* AgNiO2, (001) film, about 7 Å thick (on the ordered crystal's own axes), with Au for the outermost Ag: DFT-PBEsol work function 5.30 eV
* Al8In(001) surface [I4/mmm], 4.0 Å thick: DFT (LDA) (remark: doubtful: it includes the strain energy of another functional's geometry) surface energy γ 1.01 J m⁻²
* Hf2CuGe [P21/m], (010) surface, 5.6 Å film: DFT (r2SCAN) work function 3.86 eV
* Cs2O3Zr [Cmcm], neutral V_O center (6-fold site), 36 atoms per supercell: hybrid DFT (HSE06) calculated maximum bandgap in the neighbourhood of the Fermi energy 3.734 eV, calculated energy gap between occupied and unoccupied states 1.737 eV
* beta-Ga2Se3 [Cc], Hg_Ga center (site 2 of 2), on 1 of 20 sublattice sites: DFT (r2SCAN) unit cell dimension a 6.748 Å, unit-cell parameter b 11.86 Å, length of lattice vector c 6.670 Å, average distance from the dopant site to its 4 nearest neighbors 2.657 Å, atomic volume change ΔΩ/Ω_0 0.631 %
* ClCsF2(100) surface [C2/m], 12.5 Å thick: DFT (r2SCAN) electron affinity 3.02 eV
* BeSb2 [C2/c], Pb substituting for Sb (site 4 of 5), 6.25% Pb: DFT (r2SCAN) calculated energy gap between occupied and unoccupied states 0.000 eV
* Ir4CuAl5 [P4/mmm], (110) surface, 4.2 Å film: rev-vdW-DF2 (remark: doubtful: it includes the strain energy of another functional's geometry) surface energy γ 2.12 J m⁻²
* MgLaSb2 [P4/nmm], neutral Sb vacancy (4-fold site), 32-atom cell: r²SCAN+SOC density of states within about 0.4 eV of the Fermi energy 0.435 states/eV per atom
* ZrSc2Pt3Zn3 [Amm2]: DFT (LDA) density of states within about 0.4 eV of the Fermi energy 0.671 states/eV per atom, alloy formation enthalpy from the P-62m parent compounds ScPtZn and ZrPtZn 3.223 meV atom⁻¹
* cubic Laves phase Cr2Nb, Sc_Nb center, on 1 of 8 sublattice sites: rev-vdW-DF2 density of states within about 0.4 eV of the Fermi energy 0.980 states/eV per atom
* Pd2PtSc [P4/mmm], neutral V_Pd center, 32-atom supercell, referenced to the pure elements: SevenNet-0 (machine-learned potential) formation energy 1.56 eV
* NiO4W(010) surface [P21/c], 7.0 Å thick: vdW-DF-cx calculated electronic band gap 0.30 eV; vs experimental value: NiO4W (P2/c): optical gap = 3.0 eV (from a Tauc plot that assumes an indirect gap, at room temperature, by optical absorption, on a platelet of compacted powder)
* Ni2ScZn(110) surface [P4/mmm], 8.8 Å thick: DFT (r2SCAN) work function 4.03 eV
* ordered Cd0.8Hg0.2Se [R3m]: Stillinger-Weber (force field) isotropic shear modulus μ (Hill approximation) 28.37 GPa, VRH-averaged elastic modulus E 72.25 GPa, elastic tensor component C11 93.91 GPa, elastic tensor component C12 34.28 GPa, elastic tensor component C13 31.25 GPa, elastic tensor component C33 96.98 GPa
* Co3Ni4Pt2(110) surface [C2/m], 9.7 Å thick: hybrid DFT (HSE06) (remark: doubtful: the cells may be in different spin or electronic states, so their differences needn't come from the stated change) density of states within about 0.2 eV of the Fermi energy 0.193 states/eV per atom, spin polarisation of the electronic states near the Fermi level 2.00 %, highest spin moment of any atom 2.355 μB
* BaCu2Al [P63/mmc], (10-10) surface, 3.7 Å film: HSEsol (remark: doubtful) work function 3.53 eV
* SiZr2 [I4/mcm], Cr_Si center, on 1 of 8 sublattice sites: DFT (r2SCAN) unit cell dimension a 6.586 Å, length of lattice vector c 5.370 Å, average distance from the dopant site to its 10 nearest neighbors 2.773 Å, atomic volume change ΔΩ/Ω_0 0.071 %
* Au2LaNi(001) surface [Cmcm], 3.7 Å thick: DFT-PBEsol surface energy γ 1.44 J m⁻²
* BiLa4Te7 [P-4m2], neutral Bi_Te center (site 4 of 5), 24 atoms per supercell: DFT (r2SCAN) average outward movement of the atoms coordinating the defect site -0.011 Å, maximum host-atom displacement 0.054 Å
* Cl6IrLi2 [R-3]: r²SCAN+rVV10 calculated electronic band gap 0.00 eV
* Sr3GaO [Pm-3m], neutral N interstitial, 40-atom cell: DFT-PBEsol density of states within about 0.4 eV of the Fermi energy 0.635 states/eV per atom
* Fe9Ge(010) surface [C2/m], 4.0 Å thick: HSE12s work function 4.47 eV
* Mg7SeTe7Zn [Pmm2]: hybrid DFT (HSE06) isotropic shear modulus μ (Hill approximation) 14.90 GPa, VRH-averaged elastic modulus E 39.68 GPa, alloy formation enthalpy from the Pmm2 parent compounds Mg8SeTe7 and Zn8SeTe7 4.963 meV atom⁻¹, Poisson's ratio (Hill) 0.331, aggregate compressional wave velocity V_P 3.894 km s⁻¹, v_t (polycrystal) 1.955 km s⁻¹